DFT results

## Cs₂BaCaZnSe₄ [Cm]
AM05 results
remark: doubtful: it includes the strain energy of another functional's geometry
ΔEf: -1.4 eV/atom

## TiPtS₂Se₂ [P3̄m1], at 6 gigapascals
HISS results
calculated VBM–CBM gap: 0.0 eV

## RbHS [P21/m], -1.5% biaxial strain in the (010) plane
PBEsol results
average volume per atom: 25 Å³/atom

## Pb₂HfZrO₆ [Imm2]
PBEsol+U results
hole effective mass (harmonic mean over directions): 1.267 mₑ

## Rb2Ag2SeTe [P-6m2], -3% biaxial strain in the (10-10) plane
HSE06 results
frequency of the lowest Γ-point optical mode (negative values denote imaginary frequencies): 39.44 1/cm

## Nb₃WO₆ [R3]
HSE12 results
average volume per atom: 11 Å³/atom

## LaTiPt₂Ga [I4̄m2]
PBEsol results
average volume per atom: 19 Å³/atom

## Ga3Al2As2Sb3 [R3m]
LDA results
ΔEf: -0.2 eV/atom

## Cr3Si-type Ta₃Pt
TM results
density of states N(E) averaged over approximately EF ± 0.2 eV: 1.235 states/eV per atom

## NaLi5H4At2 [C222]
PET-MAD-S 1.6 (machine-learned potential) results
average volume per atom: 16 Å³/atom

## Ca4TeSe3 [R-3m]
PBEsol results
B0: 49 GPa

## VMoSi₃Ge [Cm], under biaxial strain of +1.5% in the (100) plane
optB88-vdW results
density of states N(E) averaged over approximately EF ± 0.2 eV: 0.377 states/eV per atom

## CuAu₂In [P4/mmm]
PBEsol results
density of states N(E) averaged over approximately EF ± 0.2 eV: 0.291 states/eV per atom
Fermi-surface average of vF: 11.84 10⁵ m/s
GH: 26.15 GPa
Hill-averaged Young's modulus: 73.80 GPa
C11: 168.2 GPa
C12: 107.5 GPa

## CsSbCl₆ [R3̄], under biaxial strain of -1.2% in the (0001) plane
PBEsol results
strain-induced change in total energy: 0.431 meV atom⁻¹
average in-plane normal stress (+ tensile, − compressive): -0.200 GPa

## Zn₂GeO₄ [I4̄2m]
r2SCAN results
a: 4.744 Å
c-axis length: 8.137 Å
mass per unit volume: 4.850 g/cm^3
mean nearest-neighbour distance: 1.817 Å
expt.: Zn2GeO4 (hexagonal, R-3): density = 4.82 g/cm³

## antiperovskite Mg₃NBi, at 15 gigapascals
r2SCAN50 results
calculated minimum direct band gap: 3.914 eV

## Ti₃NbCu₂ [P4/mmm], using the Ti₃NbPd₂ cell parameters
optB86b-vdW results
net magnetic moment μ: 0.2 Bohr magnetons per atom

## Ni2CuIn [P4/mmm]
vdW-DF2 results
average volume per atom: 15 Å³/atom

## AlBAs₂ [P4̄m2], under biaxial strain of +1.5% in the (001) plane
PET-MAD-S 1.6 (machine-learned potential) results
strain-induced change in total energy: 4.485 meV atom⁻¹
average in-plane normal stress (+ tensile, − compressive): 2.561 GPa

## V₆NiPt [Pm3̄], using the Ta₆NiPt cell parameters
LAK results
density of states N(E) averaged over approximately EF ± 0.2 eV: 1.550 states/eV per atom

## CaSF₆ [C2]
PET-MAD-S 1.6+D3(BJ) (machine-learned potential) results
remark: doubtful: it relaxed to a cell whose proportions differ from the given one's by over 8%
average volume per atom: 13 Å³/atom

## Ba₃Sc₂Cu₂O₅S₂ [I4/mmm], -0.75% strain applied along the [001] axis
r2SCAN results
a: 4.144 Å
c-axis length: 27.05 Å
mass per unit volume: 5.527 g/cm^3
mean nearest-neighbour distance: 2.309 Å
shortest Sc–neighbor distance in the first coordination shell: 1.979 Å
longest Sc–X distance (X = first-shell neighbor): 2.090 Å
expt.: unstrained Ba3Sc2Cu2O5S2 (I4/mmm): a = 4.146 Å (powder XRD)

## Al2PAs [R-3m], +2.4% biaxial strain in the (0001) plane, other dimensions held
r2SCAN results
calculated VBM–CBM gap: 0.0 eV

## GdCuO2 [P63/mmc]
TASK results
maximum local spin moment: 6.737 μB